First-principles data

Task: estimate the OFR2 result for a Bi-for-Hf substitution (site 1 of 2) in Hf2S8TaZr (P2/m) (site fraction 1/4) (remark: doubtful: it includes the strain energy of another functional's geometry).
Answer: substitutional energy 5.18 eV

Task: estimate the HSE06 result for the Hg2Se3Te2Zn3(11-20) surface (R3m) (film 4.2 angstroms in thickness).
Answer: calculated band gap Eg 2.58 eV

Q: What does PBEsol give for a neutral Pt vacancy defect in Ag4Au3Pt (P-1) (32 atoms/cell)?
A: The DOS within ~0.4 eV of EF is 0.331 states/eV per atom.

Q: What does vdW-DF-C09 give for a Sb-for-Se substitution in Ag3BrSe3Te (R3m) (site fraction 1/12) (remark: doubtful: it includes the strain energy of another functional's geometry)?
A: The substitutional energy is 0.87 eV.

Q: What does r2SCAN+D3(BJ)-ATM give for the CdMg2O4Zn(100) surface (I-42m) (film 4.7 angstroms in thickness)?
A: The calculated Eg^dir is 0.382 eV.

Q: What does HSE06 give for the AgCu3Pd2(101) surface (P4/mmm) (film 8.5 angstroms in thickness)?
A: The calculated band gap Eg is 0.00 eV.

Task: estimate the PBEsol result for the Al4CoNi2Pt(110) surface (P4mm) (film 10.2 angstroms in thickness).
Answer: vacuum work function 4.91 eV

Task: estimate the HSEsol result for the Mo4Nb2W3(11-20) surface (P-3m1) (film 8.9 angstroms in thickness).
Answer: DOS within ~0.2 eV of EF 0.530 states/eV per atom

Task: estimate the PBEsol result for Sc substituting for Y (site 2 of 2) in Y3BiTe2 (C2/m) (1 in 15).
Answer: DOS within ~0.4 eV of EF 0.472 states/eV per atom

Q: What does MACE-MPA-0 (machine-learned potential) give for Bi8EuMg4Sr3 (Amm2)?
A: The highest Gamma-point phonon wavenumber of the calculated cell is 238.5 cm-1 and the ΔH_mix relative to EuMgBi2 (I4/mmm) and SrMgBi2 (I4/mmm) is 1.535 meV per atom.

Task: estimate the r2SCAN result for a (001) film of CoFeNi (film thickness ~11 Å, plane indexed on the ordered lattice, Mn replacing the outermost Fe atoms) (remark: doubtful).
Answer: spin polarization around the Fermi energy -62.49 %

Q: What does r2SCAN+SOC give for a Nb-for-vanadium substitution (12-fold site) in Sb4V5 (I4/m) (site fraction 1/15)?
A: The substitutional energy is -0.21 eV.

Q: What does PBEsol give for an Au-for-Rh substitution in PRhZr (Pnma) (site fraction 1/8)?
A: The DOS within ~0.4 eV of EF is 0.405 states/eV per atom.

Q: What does r2SCAN give for a (010) film of O5Sr2Zn3 (thickness t ≈ 8 Å (ordered-cell indices))?
A: The calculated band gap Eg is 1.97 eV.

In experiments on bulk AsTeU (UGeTe type, I4/mmm), the band gap is 0 eV (metallic, no gap).
Task: estimate the LDA result for the AsTeU(100) surface (P4/nmm) (film 8.1 angstroms in thickness).
Answer: calculated band gap Eg 0.00 eV

Task: estimate the r2SCAN result for La2NiPtO6 (P21/c).
Answer: formation enthalpy -2.38 eV/atom

As measured, Ca3OSn (Pm-3m) has a volume of 22.59 Å³/atom (diffraction).
Q: What does PBEsol give for cubic antiperovskite Ca3OSn?
A: The mean atomic volume is 21.8 Å³/atom.

Q: What does r2SCAN give for WMo2CrN4 (P3m1)?
A: The formation enthalpy is -0.43 eV/atom.

Q: What does PBEsol give for a neutral native Rh interstitial in Ge2RhSiSr (I4mm) (25 atoms/cell)?
A: The DOS within ~0.4 eV of EF is 0.402 states/eV per atom.

Q: What does HISS give for Nb3Ti4 (I4/mmm)?
A: The DOS within ~0.2 eV of EF is 1.445 states/eV per atom.

Q: What does PBEsol give for a neutral Ni-on-Mg antisite in MgRh4NiIn2 (P4/mmm) (32-atom cell, from the pure elements)?
A: The formation enthalpy is 1.76 eV.

Q: What does HSE12s give for the (001) surface of Ca2LaIr (Pnma) (9.8 Å film)?
A: The DOS within ~0.2 eV of EF is 0.607 states/eV per atom.

Task: estimate the MACE-MPA-0 (machine-learned potential) result for Mn substituting for Fe in Hf2Fe2Zn (P4/mbm) (1 in 12).
Answer: substitutional energy 0.17 eV

Q: What does vdW-DF3-opt2 give for a neutral interstitial F atom in B4GaP5 (Imm2) (30-atom supercell, referenced to the pure elements) (remark: doubtful: it includes the strain energy of another functional's geometry)?
A: The formation enthalpy is 0.54 eV.

Task: estimate the LDA result for a neutral Y vacancy defect (site 1 of 2) in AlN6Sc3Y2 (C2) (48 atoms/cell) (remark: doubtful).
Answer: total magnetic moment per cell 1.01 Bohr magnetons

Q: What does MACE-MPA-0 (machine-learned potential) give for Ag substituting for Cu in MgCu4In (F-43m) (1 in 16)?
A: The substitutional energy is 0.34 eV.

Q: What does HSEsol+SOC give for the (100) surface of TaPt2Ni (Pmmn) (8.8 Å film)?
A: The vacuum work function is 5.10 eV.

Task: estimate the r2SCAN result for a neutral Se vacancy in UOSe (P4/nmm) (24-atom cell).
Answer: total magnetic moment per cell 18 Bohr magnetons and largest on-site spin moment 2.250 Bohr magnetons

Q: What does r2SCAN give for In9Mg2Sr3 (C2/m)?
A: The DOS within ~0.4 eV of EF is 0.368 states/eV per atom.

Q: What does PBEsol give for the AgBaMg2Zn(100) surface (I4mm) (film 4.6 angstroms in thickness) (remark: doubtful)?
A: The DOS within ~0.2 eV of EF is 0.627 states/eV per atom.

Q: What does r2SCAN give for Co6MoTi (Pmm2) (remark: doubtful)?
A: The mean atomic volume is 11.7 Å³/atom.

Q: What does vdW-DF2 give for AgAsCs2 (Cmcm)?
A: The formation enthalpy is -0.58 eV/atom.